Calculated properties

Within DFT-HSE06, TiNH (F-43m) (on the lattice of ZrNH) is found to have a theoretical smallest direct gap of 1.403 eV.

rock-salt InN (+6.75% shear strain between [110] and [001]) was studied in DFT-HSE06, where its theoretical smallest direct gap equals 1.561 eV, its total energy per atom referenced to zero strain equals 24.71 meV per atom and its shear stress equals 9.394 GPa. Measurements on unstrained InN (wurtzite, P63mc) find a band gap of 0.7 eV (298 K, approximate).

PbCl2 (P2_1/m) was studied in DSH, where its theoretical smallest direct gap equals 5.679 eV. Experiment gives PbCl2 (Pnma) a band gap of 4.86 eV (probably a direct gap, at an unstated temperature, from optical spectra, on microcrystals embedded in NaCl).

Within r²SCAN0, ordered CdS0.25Se0.25Te0.5 (R3m) is found to have a theoretical smallest direct gap of 1.755 eV.

AgSnGaF6 (P312) was studied in DFT (LDA), where its theoretical smallest direct gap equals 2.544 eV.

Within DFT-HSE06, AgAlCl4 (I-4) is found to have a theoretical smallest direct gap of 5.508 eV.

RbYO2 (P6_3/mmc) was studied in DFT-HSE06, where its theoretical smallest direct gap equals 5.335 eV.

Within HISS+SOC, NaCuC2 (P4/mmm) is found to have a theoretical smallest direct gap of 2.659 eV, a reciprocal of the direction-averaged inverse hole effective mass of 1.483 m_0, an isotropic shear modulus μ (Hill approximation) of 21.77 GPa, a polycrystalline Young's modulus (Hill) of 55.97 GPa, an elastic stiffness constant C11 of 44.82 GPa and an elastic stiffness constant C12 of 12.75 GPa.

Ti3SeO5 (P31m) was studied in GFN1-xTB (tight binding) (remark: doubtful: it relaxed to a cell whose proportions differ from the given one's by over 8%), where its theoretical smallest direct gap equals 0.941 eV.

TaNO (I4_1md) was studied in B3LYP, where its theoretical smallest direct gap equals 2.979 eV. Experiment gives TaNO (C2/m) a smallest direct gap of 2.59 eV (powder, optical).

RbCdPO4 (I-4) was studied in evGW0@r²SCAN, where its theoretical smallest direct gap equals 6.525 eV.

Ca4Nb2O9 (P6_3/m) was studied in DD-RSH-CAM, where its theoretical smallest direct gap equals 7.466 eV.